crystal  space group  method  volume [Å³/atom]  lab value
gallium niobate  Cmcm, No. 63  PET-MAD-S 1.6 (machine-learned potential)  13  GaNbO4 (C2): volume 12.59 Å³/atom (diffraction)